* BiY2O2 (I4/mmm), +4.5% uniaxial strain along [100]: HISS (remark: doubtful) strain energy 12.36 meV atom⁻¹
* Mg3BeTe4 (Cm): r²SCAN-L calculated bandgap 2.72 eV
* LaNaTe2 (R3m): WC mh* (harmonic average over directions) 0.508 m0
* 1T-TiTe2 (P-3m1): r²SCAN+D3(BJ) mean density of states in a window of roughly ±0.4 eV centred on EF 0.465 states/eV per atom
* ZnCdMg2O4 (P4mm), -4.5% biaxial strain in the (001) plane, other dimensions held: B3LYP calculated direct band gap 4.282 eV
* InMnVBr6 (P312): rMGGAC mean density of states in a window of roughly ±0.2 eV centred on EF 0.542 states/eV per atom, spin polarisation of the electronic states near the Fermi level 99.03 %, highest spin magnetic moment among all atomic sites 4.492 μB
* defect chalcopyrite Al2CdSe4, on the lattice of MgAl2Se4: SOGGA calculated direct band gap 2.059 eV; vs experimental value: unstrained Al2CdSe4 (I-4): band gap = 3.08 eV (13 K, optical energy gap)
* GaYF6 (Fm-3m), -2% biaxial strain in the (001) plane: r2SCAN meta-GGA (remark: without LO-TO splitting) highest optical phonon frequency at Γ 700 cm-1
* In2GaAl2Sb5 (R3m), at 2 GPa: HSE06 hybrid DFT calculated direct band gap 0.665 eV
* Sb4Se3 (Pnma): PET-OMat-S+D3(BJ) (machine-learned potential) (remark: doubtful: it relaxed to a cell whose proportions differ from the given one's by over 8%) frequency of the lowest Γ-point optical mode (negative values denote imaginary frequencies) 24.94 cm-1
* Cu2AgFrSe2 (C2/m): DFT (PBEsol) frequency of the lowest Γ-point optical mode (negative values denote imaginary frequencies) 44.39 cm-1, one-third of the trace of the high-frequency dielectric tensor 5.545, mean long-wavelength refractive index 2.355
* Ca4SrO5 (C2/m), +0.8% biaxial strain in the (001) plane: MACE-MPA-0 (machine-learned potential) atomic volume 15.0 Å³/atom